Calculations on the (100) surface of ordered Ga0.25Al0.75N in #31 (6.3 Å film) with PBE0@PBE yield an ionization energy of 7.14 eV.
With PBEsol, we obtain for the (100) surface of ordered GaAs0.8Sb0.2 in #44 (6.1 Å film) an ionization energy of 4.95 eV.
Calculations on a sheet of Sb4Se3Te3 in C2/m (1 layer) with PBE+D3(BJ) yield an ionization energy of 5.08 eV.
Calculations on the (100) surface of Si3GeSn2 in #44 (8.2 Å film, hydrogen-capped) with PBE yield an ionization energy of 4.46 eV.
With optB88-vdW, we obtain for a two-dimensional (2D) nanosheet of ordered W0.4Mo0.6S0.6Se1.4 in #8 (2 layers) (remark: doubtful) an ionization energy of 5.44 eV.
Experiment gives GaSe (phase not stated) an ionisation energy of 5.4 eV. With HSE06@PBE, we obtain for a sheet of delta-GaSe in P63mc (4 layers) an ionization energy of 5.62 eV.
With r2SCAN+D3(BJ), we obtain for a two-dimensional (2D) nanosheet of ordered W0.5Mo0.5S1.5Te0.5 in #6 (1 layer) (remark: doubtful) an ionization energy of 6.07 eV.
Calculations on a two-dimensional (2D) nanosheet of InSe (indium monoselenide) in #160 (3 layers) with PBE+D4 yield an ionization energy of 5.56 eV.
Calculations on the (100) surface of HfSnO4 in #65 (13.5 Å film) with PBEsol yield an ionization energy of 7.52 eV.
Calculations on a two-dimensional (2D) nanosheet of r-boron nitride in #160 (3 layers) with rev-vdW-DF2 (remark: doubtful) yield an ionization energy of 5.77 eV.
Calculations on the (110) surface of ordered Mg0.8Zn0.2O in #12 (8.5 Å film) with PBEsol yield an ionization energy of 5.05 eV.
With LAK, we obtain for a (11-20)-oriented film of ordered Cd0.5Hg0.5S (about 8 Å thick ({110} on the underlying cubic axes)) an ionization energy of 6.16 eV.
With PBEsol, we obtain for a two-dimensional (2D) nanosheet of Si3H (with F for the outermost H) an ionization energy of 6.55 eV.
Calculations on the (110) surface of NaCl-type calcium sulphide (10.0 Å film) with PBEsol yield an ionization energy of 4.32 eV.
With PBE, we obtain for a two-dimensional (2D) nanosheet of Ga6TeSe2S3 (remark: doubtful) an ionization energy of 6.11 eV.
With RPBE, we obtain for the (10-10) surface of Ga3PAs2 in P63mc (10.2 Å film) an ionization energy of 4.72 eV.
Calculations on the (010) surface of Cd2SnO4 (cadmium orthostannate) in #55 (14.9 Å film) with HSE06@PBE yield an ionization energy of 7.12 eV.
With PBEsol, we obtain for the (100) surface of CsCuO in Cmcm (5.9 Å film) an ionization energy of 1.98 eV.
Calculations on a two-dimensional (2D) nanosheet of CdCl2 (cadmium(II) chloride) in #166 (1 layer) with HSE06@PBE yield an ionization energy of 8.94 eV.
Calculations on the (11-20) surface of LuYO3 in #156 (7.2 Å film) with HSE06@PBE yield an ionization energy of 5.79 eV.
With PBE, we obtain for the (11-20) surface of ordered MgS0.5Se0.5 in #166 (5.6 Å film) an ionization energy of 4.61 eV.
When SnO2 (rutile, P42/mnm) is measured, the ionisation energy is 8.5 eV. Calculations on the (001) surface of rutile SnO2 in P42/mnm (4.9 Å film) with optB86b-vdW yield an ionization energy of 6.40 eV.
With PBEsol, we obtain for the (010) surface of TiSiO4 in Cmmm (15.7 Å film) an ionization energy of 7.55 eV.
With RPBE, we obtain for the (10-10) surface of HfTa2O6 in #164 (6.3 Å film) an ionization energy of 4.31 eV.
With LDA, we obtain for the (11-20) surface of AlBN2 in P3m1 (7.1 Å film) an ionization energy of 5.27 eV.
Calculations on the (11-20) surface of CuPt-ordered GaP0.5As0.5 in #160 (8.0 Å film) with PBE yield an ionization energy of 5.15 eV.
Calculations on the (100) surface of InAl2As3 in #119 (4.1 Å film) with SCAN yield an ionization energy of 5.50 eV.
Calculations on a (110)-oriented film of InBi (indium bismuthide) (about 10 Å thick, with P for the outermost Bi) with PW91 yield an ionization energy of 4.66 eV.
With r2SCAN, we obtain for the (110) surface of zircon-type ZrSiO4 (9.4 Å film) an ionization energy of 8.14 eV.
With PBEsol, we obtain for the (11-20) surface of YAlO3 in R-3c (7.9 Å film) an ionization energy of 6.50 eV.
With PBEsol, we obtain for the (11-20) surface of Ga3AlN4 in P3m1 (7.9 Å film) an ionization energy of 5.80 eV.
With revPBE+D3(BJ), we obtain for the (100) surface of CsSrBr3 (cesium strontium bromide) in #62 (8.4 Å film) an ionization energy of 6.46 eV.